Calculated properties

LDA run on (100) NaAg4Br5 surface (C2/m), 17.9 Å thick finished: E_vac − E_VBM = 6.18 eV
GGA-PBEsol run on CdHgPI (Pmm2) (remark: doubtful) finished: static dielectric constant ε0 = 12.2
PET-MAD-S 1.6+D3(BJ) (machine-learned potential) run on GaS (gallium(II) sulfide) (R-3m) finished: enthalpy of formation = -0.85 eV/atom [lab value: GaS (P63/mmc): formation enthalpy = -209.2 kJ/mol (298.15 K)]
GGA-PBE run on (100) HfVNiSi2 surface (I-4m2), 5.6 Å thick finished: average DOS within approximately ±0.2 eV of the Fermi level = 0.994 states/eV per atom
GGA-PBEsol run on HfTa2C3 (Immm), silicon on the carbon site (site 1 of 2), biaxially strained by -1.5% in the (001) plane ({110} in cubic notation), substituted fraction 1/15 (remark: doubtful: it includes the strain energy of another functional's geometry) finished: substitution energy = 4.29 eV
GGA-PBEsol run on (100) Co2HfSi2 surface (I4/mmm), 3.7 Å thick finished: work function = 4.74 eV
r²SCAN run on HfTi2NbN4 (P-1), neutral missing nitrogen atom (next to 2 Hf, 1 Nb and 3 Ti), 32-atom simulation cell (remark: doubtful: the cells may differ in a second way, such as a distortion that only some of them made, so their differences needn't come from the stated change) finished: average DOS within approximately ±0.4 eV of the Fermi level = 0.386 states/eV per atom
GGA-PBEsol run on ordered Ge0.4Si0.6 (C2/m) finished: volume = 21.2 Å³ per atom
PW91 run on defect chalcopyrite cadmium thioaluminate (remark: doubtful: it includes the strain energy of another functional's geometry) finished: enthalpy of formation = -1.02 eV/atom
RPBE run on rock salt hafnium nitride (Fm-3m) finished: volume = 11.9 Å³ per atom [lab value: volume = 11.53 Å³/atom (diffraction)]
rev-vdW-DF2 run on ordered GeSe0.5Te0.5 (P21/m), freestanding sheet, 2-layer stack (remark: doubtful: the cells may differ in a second way, such as a distortion that only some of them made, so their differences needn't come from the stated change) finished: cleaving energy = 0.49 J/m²
PBE+D3(BJ) run on Zn5S2Se2Te (I-4m2), (100) surface, 6.1 Å film finished: CBM depth below vacuum = 3.75 eV
LDA run on alpha-quartz GeO2 (P3221), neutral O vacancy, 27-atom cell, Ge-rich finished: E_f = 0.59 eV
PBEsol+D3(BJ) run on Al4Ga2As3I3 (Cm) finished: average DOS within approximately ±0.4 eV of the Fermi level = 0.248 states/eV per atom
revPBE+D3 run on spinel zinc gallate (Fd-3m), neutral missing oxygen atom, relative to the pure elements, supercell of 28 atoms (remark: doubtful: it includes the strain energy of another functional's geometry) finished: E_f = 4.96 eV
MACE-MPA-0 (machine-learned potential) run on ScAl2InO6 (R3), neutral indium-on-scandium antisite, relative to the pure elements, supercell of 40 atoms finished: E_f = 4.97 eV
r²SCAN run on NbSe2 (P63/mmc) (remark: doubtful: it includes the strain energy of another functional's geometry) finished: enthalpy of formation = -0.96 eV/atom
AM05 run on ordered W0.5Mo0.5GeSi (C2/m) (remark: doubtful: it includes the strain energy of another functional's geometry) finished: enthalpy of formation = -0.33 eV/atom
PET-OMat-S (machine-learned potential) run on NbSiC2 (R3m) finished: enthalpy of formation = 0.13 eV/atom
GGA-PBEsol run on ordered Na0.5Li0.5FeAs (P4mm), phosphorus on the arsenic site (site 2 of 2), 1 out of 8 finished: unit-cell edge length a = 3.792 Å, c = 6.638 Å, average distance from the impurity site to the 4 nearest atoms = 2.194 Å, ΔV/V (per-atom volumes) = -1.278 %
GGA-PBEsol run on ilmenite-type ZnTiO3 (R-3), (0001) surface, 4.6 Å film finished: E_vac − E_VBM = 6.05 eV
r2SCAN+D3(BJ) run on Bi2OS2 (P4/nmm), freestanding sheet, 2-layer stack finished: average nearest-neighbor distance = 2.494 Å, thickness excluding van der Waals radii = 24.82 Å, average interlayer distance d = 13.91 Å
GGA-PBE run on K3Ag (Pm-3m) finished: average DOS within approximately ±0.4 eV of the Fermi level = 0.489 states/eV per atom
WC run on B3PAsSb (P3m1), (11-20) surface, 3.4 Å film (remark: doubtful: it includes the strain energy of another functional's geometry) finished: specific surface energy = 1.11 J/m²
GGA-PBE run on CsKPdBr4 (Pmmm) finished: bulk elastic modulus = 9 GPa
GGA-PBEsol run on Na2AgIn3S6 (C2/m) finished: calculated Eg^dir = 0.835 eV
GGA-PBE run on (11-20) ordered Ga0.5Al0.5BN2 surface (P3m1), 4.3 Å thick finished: specific surface energy = 1.12 J/m²
revPBE run on AlInS3 (R3c) (remark: doubtful: it includes the strain energy of another functional's geometry) finished: enthalpy of formation = -0.66 eV/atom
GGA-PBEsol run on MnFeNi (P3m1), (11-20) surface, 6.1 Å film (remark: doubtful) finished: specific surface energy = 3.26 J/m²
PW91 run on (100) monoclinic gallium oxide surface, 17.9 Å thick finished: CBM depth below vacuum = 4.81 eV [lab value: electron affinity = 4 eV (single crystal, (100) face, photoemission spectroscopy)]
B3LYP run on Ga2AlN3 (Cm), neutral N vacancy (site 3 of 6), 36-atom cell finished: calculated maximum gap around the Fermi energy = 2.865 eV, calculated gap between the highest occupied and lowest unoccupied levels = 0.000 eV [lab value: Ga2AlN3 (alloy, P63mc): band gap = 4.09 eV (film, photoluminescence peak)]
PBE+D3(BJ) run on CuSnO2 (P4mm), In substituting for Cu, 1 in 8 finished: average DOS within approximately ±0.4 eV of the Fermi level = 0.277 states/eV per atom